Calculated properties

1. NaIn (space group Fd-3m): r2SCAN+SOC V/N 24.6 Å3/atom [measured: volume = 24.63 Å³/atom (diffraction)]